First-principles data

- In2Al2STe3 in P3m1, No. 156, under biaxial strain of -1% in the (0001) plane: HSE06+D3 computed direct band gap 1.379 eV, energy difference ΔE with respect to the unstrained lattice 1.674 meV per atom, average in-plane stress (σ_xx + σ_yy)/2 (tensile > 0) -0.857 GPa
- potassium fluoroselenite (KSeO2F) in P21/m, No. 11: PBEsol0 computed VBM–CBM gap 5.54 eV
- Cr3Se4 in P-1, No. 2: PET-OMat-S (machine-learned potential) (remark: doubtful) Voigt–Reuss–Hill shear modulus 31.73 GPa, Hill-averaged Young's modulus 78.99 GPa, isotropic Poisson ratio (VRH) 0.244, speed of sound (longitudinal, polycrystalline) 4.102 km s⁻¹, polycrystalline shear wave velocity 2.385 km s⁻¹, Debye temperature from elastic constants 289.9 K
- Pb2FeSbO6 in Fm-3m: PBEsol (remark: not the ground state) volume 12.7 A^3/atom
- bismuth oxide fluoride (BiOF) in R-3m, No. 166, shear strain of +3% between the [1-100] and [0001] directions: r2SCAN+D4 (remark: doubtful) hole conductivity effective mass (directional harmonic mean) 1.678 m₀
- C18H16N2O4 in P-1, -1% biaxial strain in the (100) plane: r2SCAN (remark: doubtful) m_e* 3.32 m₀
- Zr3Rh in Pm-3n, No. 223, cell parameters taken from Nb3Rh: r2SCAN bulk modulus B_0 227 GPa
- Hf4CoNi3Si4 in Pm, No. 6: r2SCAN average distance from the Hf site to its 11 nearest neighbors 2.813 Å
- monostrontium ruthenate (SrRuO3) in I4/mcm, No. 140: HSE12s total magnetic moment per atom 0.40 μ_B/atom [experiment: SrRuO3 (orthorhombic distorted perovskite (GdFeO3 type), Pnma): saturation moment per atom 0.28 μB (high-field magnetization)]
- double perovskite Sc2MnNiO6: N12 total magnetic moment per atom 0.50 μ_B/atom
- Ti4MoRh3 in P4/mmm, No. 123: r2SCAN calculated density 8.242 g/cc, mean distance to the closest neighbouring atom 2.661 Å, unit-cell parameter a 3.129 Å, lattice parameter c 12.27 Å, average distance from the Rh site to its 8 nearest neighbors 2.699 Å
- PbHg3SeTe3 in Pmm2, No. 25: PET-OMat-S+D3(BJ) (machine-learned potential) volume 36.5 A^3/atom
- Ta4Ru2NiAl9 in P4mm, No. 99, biaxially strained by -4.5% in the (001) plane, cell otherwise fixed: LDA DOS within ~0.4 eV of E_F 0.616 states/eV per atom
- Ti2In3 in P4/m, No. 83: r2SCAN unit-cell parameter a 6.765 Å, lattice parameter c 4.313 Å, calculated density 7.407 g/cc, mean distance to the closest neighbouring atom 2.903 Å
- GeSb4S7 in P-3m1: HSEsol computed direct band gap 0.717 eV
- InLiS in R-3m, No. 166: r2SCAN volume 23.7 A^3/atom